PET-MAD-S 1.6 (machine-learned potential) gives Ti₃NbSi₂Ge₂ in No. 47 (remark: without LO-TO splitting) an ω_max(Γ) of 374 cm⁻¹.
GLLB-SC predicts that tetragonal barium titanium oxide in No. 99 (+2% uniaxial strain along [100]) has a calculated band-gap energy of 3.81 eV. Experimentally, BaTiO3 (P4mm) has a band gap of 3.2 eV (undoped).
DFT (PBE) gives Hg₂AsF in No. 187 (-0.75% biaxial strain in the (0001) plane) a DOS near EF (about ±0.2 eV) of 0.272 states/eV per atom, an avg. Fermi velocity vF of 6.001 10⁵ m/s and an average in-plane stress (tensile positive) of -0.784 GPa.
PBE+D3(BJ) gives InGaCdO4 in R3m a calculated smallest valence-to-conduction band gap at the same k-point of 0.610 eV.
DFT (PBEsol) gives Al3NP2 in P3m1 (on the lattice of Ga3NP2) a stiffness matrix element C44 of 42.63 GPa, a Poisson's ratio νH in the Hill approximation of 0.292, a longitudinal wave velocity of the polycrystalline aggregate of 7.908 km/s, a polycrystalline shear wave velocity of 4.282 km/s and a Debye temperature from elastic constants of 552.3 K.
Tersoff (force field) gives zinc-blende GaN in F-43m (+2.4% uniaxial strain along [001]) a volume of 11.4 Å³/atom. Experimentally, unstrained GaN (P63mc) has a volume of 11.52 Å³/atom (diffraction).
DFT (r2SCAN) gives BiCsO₂ in No. 15 a calculated smallest valence-to-conduction band gap at the same k-point of 2.754 eV.
PBE0@PBE predicts that Sn₂Si₂SO₇ in No. 8 has a calculated band-gap energy of 3.01 eV.
DFT-LDA predicts that Nb5C6 in P63/mcm has a DOS near EF (about ±0.4 eV) of 0.330 states/eV per atom.
r2SCAN+rVV10 gives MoWTa₂Se₈ in No. 25 (+3.6% biaxial strain in the (010) plane) an energy difference ΔE with respect to the unstrained lattice of 33.50 meV atom⁻¹ and an average in-plane stress (tensile positive) of 6.829 GPa.
DFT (PBEsol) gives PbMnO₃ in No. 161 (remark: not the ground state) an enthalpy of formation of -1.48 eV per atom.
DFT-LDA gives AlNi₄Si in No. 187 a DOS near EF (about ±0.2 eV) of 0.540 states/eV per atom.
BLYP gives Ir₂NbZr in No. 38 a volume of 18.4 Å³/atom.
hybrid DFT (HSE06) gives Ba2ZrTiO6 in Amm2 (-3% biaxial strain in the (001) plane) a calculated band-gap energy of 4.34 eV. Measurements on unstrained Ba2ZrTiO6 (alloy, Pm-3m) find a band gap of 3.3 eV (diffuse reflectance).
PBE+D3(BJ) gives 1T-tantalum(IV) selenide a stiffness matrix element C13 of 17.10 GPa, a stiffness matrix element C33 of 61.56 GPa, a stiffness matrix element C44 of 22.22 GPa and a Poisson's ratio νH in the Hill approximation of 0.201.
rev-vdW-DF2 predicts that ScGeBi₃Se₇ in No. 156 (+1.8% shear strain between [0001] and [11-20]) has an energy difference ΔE with respect to the unstrained lattice of 0.470 meV atom⁻¹ and a shear stress of 0.330 GPa.
DFT (PBE) predicts that FeCoNi2Si8 in P4mm has a volume of 13.0 Å³/atom.
DFT (PBEsol) predicts that Ni₂Pd₃Co₃ in No. 25 has a DOS near EF (about ±0.2 eV) of 1.221 states/eV per atom, a spin polarization near EF of -76.30 % and a maximum atom-resolved spin moment of 1.872 μ_B.
DFT (PBE) predicts that BaFe2HfO6 in R3 has a net spin moment of 0.00 μ_B/atom.
DFT-LDA gives W₂GeSi₃ in No. 6 (+1.5% uniaxial strain along [001]) a DOS near EF (about ±0.4 eV) of 0.165 states/eV per atom.
rev-vdW-DF2 predicts that Sn₂CGe in No. 115 has a N(EF) of 0.154 states/eV per atom and an avg. Fermi velocity vF of 3.713 10⁵ m/s.
DFT (PBE) predicts that Ag₃FBr₂ in No. 164 has a volume of 21.1 Å³/atom.
DFT (PBE) gives α-trisilicon tetranitride (-1% biaxial strain in the (0001) plane) a lattice parameter along the a axis of 7.735 Å, a unit-cell parameter c of 5.691 Å, a volumetric mass density of 3.160 g/cm³, a mean NN distance of 1.733 Å, a minimum first-shell distance around N of 1.728 Å and a maximum first-shell N–neighbour separation r_max of 1.756 Å. As measured, unstrained Si3N4 (α, P31c) has a density of 3.2 g/cm³ (300 K). As measured, unstrained Si3N4 (α, hexagonal, P31c) has a = 7.8 Å.
PET-MAD-S 1.6 (machine-learned potential) predicts that Li₃Na₃P₂ in No. 156 has a stiffness matrix element C44 of 8.62 GPa.